First-principles data

Within AM05, RhSn$_2$ (No. 140) (+1% biaxial strain in the (001) plane) is found to have an atomic volume of 19.5 Å³ per atom. As measured, unstrained RhSn2 (I4/mcm) has a volume of 19.37 Å³/atom (diffraction). Ba$_3$SiO (No. 74) was studied in GGA-PBEsol, where its atomic volume equals 29.5 Å³ per atom. Within GGA-PBEsol, Si2GeSn (R3m) (at 4 GPa) is found to have an atomic volume of 22.7 Å³ per atom. Al$_6$TeSe$_5$ (No. 12) was studied in r²SCAN, where its atomic volume equals 21.0 Å³ per atom. KLiBe$_2$P$_2$ (No. 164) was studied in GGA-PBEsol, where its atomic volume equals 16.6 Å³ per atom. Within GGA-PBEsol, Zr2FeZn3 (R-3m) is found to have an atomic volume of 15.4 Å³ per atom. Within r²SCAN, Al$_5$P$_2$AsSb$_2$ (No. 119) is found to have an atomic volume of 24.3 Å³ per atom. Within rVV10, TiSn$_3$Te$_3$S$_5$ (No. 6) is found to have an atomic volume of 27.0 Å³ per atom. Within HSE03, CaIrMnSi$_2$ (No. 119) is found to have an atomic volume of 17.0 Å³ per atom. Within MACE-MPA-0+D3(BJ) (machine-learned potential), cinnabar (HgS) (P3221) (-3% biaxial strain in the (10-10) plane) is found to have an atomic volume of 23.1 Å³ per atom. As measured, unstrained HgS (P3221) has a volume of 23.55 Å³/atom (diffraction). Within MS-PBEl, NbTaAl$_6$ (No. 123) is found to have an atomic volume of 15.9 Å³ per atom. Within rigid-ion Morse (force field), alumina (No. 194) (at 8 GPa) is found to have an atomic volume of 8.5 Å³ per atom. In the lab, Al2O3 (R-3c) at ambient pressure shows a volume of 8.49 Å³/atom (298 K, diffraction).